## SrIn2SnO6, (11-20)-oriented film, about 11 Å thick (on the ordered crystal's own axes)
HSEsol results
calculated E_gap: 3.24 eV

## IrRhNi2Al4, (11-20) film, about 8 Å thick ({110} on the underlying cubic axes), with Co for the outermost Al
DFT-HSE06 results
calculated E_gap: 0.00 eV

## Mg2Cd3S4Se(11-20) slab (R3m), 8.2 Å film
TPSS results
calculated E_gap: 2.24 eV

## AcFBrI (R3m), isolated sheet, 2 layers
r2SCAN+D3(BJ) results
calculated E_gap: 4.03 eV

## Cd5ZnS4Se2 (Pmm2)
B1WC results
calculated E_gap: 1.74 eV

## Y4CoPd (C2/c), (001) surface, 5.1 Å film
DFT-HSE06 results
calculated E_gap: 0.00 eV

## Y2TaNbN4O2 (Pm)
HSE12+SOC results
calculated E_gap: 3.75 eV

## Pd2PTe3 (P-3m1)
HSE12 results
calculated E_gap: 0.00 eV

## Sc4GeTe4(110) slab (C2/m), 11.3 Å film
DFT-r2SCAN results
calculated E_gap: 0.48 eV

## SrIrO4(001) slab (C2/c), 7.6 Å film
DFT-PBEsol results
calculated E_gap: 0.00 eV

## Ti2Cr(101) slab (I4/mmm), 5.8 Å film
r2SCAN+rVV10 results
calculated E_gap: 0.00 eV

## Pb2SnSSe2 (Imm2), (010) surface, 12.0 Å film
HSEsol results
calculated E_gap: 1.46 eV

## CsTiSeS2(100) slab (P-1), 5.4 Å film
DFT-HSE06 results
calculated E_gap: 2.22 eV

## Mg5STe2Se2 (Cm)
GW (G₀W₀@r2SCAN) results
calculated E_gap: 3.62 eV

## InGa2Al2As5 (Cm)
DFT-PBEsol results
calculated E_gap: 0.00 eV

## CaCo2Sb2 (I4/mmm)
DFT-HSE06 results
calculated E_gap: 0.00 eV

## HgVO3 (P-1), isolated sheet, 1 layer
HSE06+D3(BJ) results
calculated E_gap: 3.41 eV

## lanthanum monogermanide(100) slab (Cmcm), 6.8 Å film
DFT-HSE06 results
calculated E_gap: 0.00 eV
experiment: bulk LaGe (Pnma): band gap 0 eV (a metal, no gap)

## Sr2ScBiO6 (P21/c), (010) surface, 11.6 Å film
DFT-HSE06 results
calculated E_gap: 2.78 eV

## Pt3Ni (R-3m), (11-20) surface, 5.4 Å film
HSE03 results
calculated E_gap: 0.00 eV

## BeZn4Se3Te2 (Imm2), (100) surface, 4.0 Å film
DFT-HSE06 results
calculated E_gap: 2.97 eV

## Ga2Te3Se2 (C2/m)
DD-RSH-CAM results
calculated E_gap: 1.25 eV

## KAg3Te2 (C2/m), (110) surface, 8.6 Å film
PBEsol+D3 results
calculated E_gap: 0.93 eV

## Hf4CN3 (P4/mmm), (110) surface, 4.5 Å film
DFT-HSE06 results
calculated E_gap: 0.00 eV